{"compound": "Li5Ni2Fe5O12", "space_group": "C2, monoclinic", "method": "r2SCAN+U", "B0 [GPa]": 153}
{"compound": "TaMo7", "space_group": "Immm, orthorhombic", "method": "DFT (r2SCAN)", "B0 [GPa]": 265}
{"compound": "Ti2Mn4Al3", "space_group": "P-3m1, trigonal", "method": "DFT (r2SCAN)", "B0 [GPa]": 91}
{"compound": "Li4Ti7O16", "space_group": "Pnnm", "method": "r2SCAN+U", "B0 [GPa]": 95}
{"compound": "cubic CaZrF6", "experimental value": "bulk modulus = 37 GPa (300 K)", "method": "DFT (r2SCAN)", "B0 [GPa]": 61}
{"compound": "LiBSe2", "space_group": "I-42d, tetragonal", "method": "DFT (r2SCAN)", "B0 [GPa]": 59}
{"compound": "MnAu", "space_group": "P4/mmm, tetragonal", "method": "DFT (r2SCAN)", "B0 [GPa]": 122}
{"compound": "BaNiSn3", "space_group": "I4mm, tetragonal", "method": "DFT (PBEsol)", "B0 [GPa]": 65}
{"compound": "karrooite (MgTi2O5)", "experimental value": "bulk modulus = 158 GPa (karrooite (pseudobrookite type), disordered cations, K' fixed at 4, high-pressure X-ray diffraction)", "method": "DFT (r2SCAN)", "B0 [GPa]": 178}
{"compound": "5H-BaVO3", "method": "DFT (r2SCAN)", "B0 [GPa]": 121}
{"compound": "Cd4MnS5", "space_group": "R3m, rhombohedral", "method": "DFT (r2SCAN)", "B0 [GPa]": 60}
{"compound": "antiperovskite Yb3SnO", "space_group": "Pm-3m", "method": "r2SCAN+rVV10", "B0 [GPa]": 73}
{"compound": "CaRh", "space_group": "Cmcm, orthorhombic", "method": "DFT (r2SCAN)", "B0 [GPa]": 71}
{"compound": "Fe3CoB4", "space_group": "Pm, monoclinic", "method": "DFT (r2SCAN)", "B0 [GPa]": 237}
{"compound": "GeSiON2", "space_group": "Cm, monoclinic", "method": "DFT (r2SCAN)", "B0 [GPa]": 118}
{"compound": "Zn2SnS4", "space_group": "I-42m", "method": "DFT (r2SCAN)", "B0 [GPa]": 42}
{"compound": "CuNbF6", "space_group": "P42/mcm, tetragonal", "method": "r2SCAN+rVV10", "B0 [GPa]": 67}
{"compound": "MnFe3Si4", "space_group": "R3, rhombohedral", "method": "DFT (r2SCAN)", "B0 [GPa]": 210}
{"compound": "FeC6N2H6S2Cl2", "space_group": "C2/c, monoclinic", "method": "r2SCAN+rVV10", "B0 [GPa]": 19}
{"compound": "Ca2Ge", "space_group": "Pnma", "method": "DFT (r2SCAN)", "B0 [GPa]": 38}
{"compound": "Sr2BeN2", "space_group": "C2/m, monoclinic", "method": "DFT (r2SCAN)", "B0 [GPa]": 61}
{"compound": "KPaAs2", "space_group": "R-3m, rhombohedral", "method": "DFT (r2SCAN)", "B0 [GPa]": 43}
{"compound": "CaIrF6", "space_group": "R-3", "method": "DFT (r2SCAN)", "B0 [GPa]": 15}
{"compound": "YFe2Si2", "space_group": "I4/mmm, tetragonal", "method": "DFT (r2SCAN)", "B0 [GPa]": 129}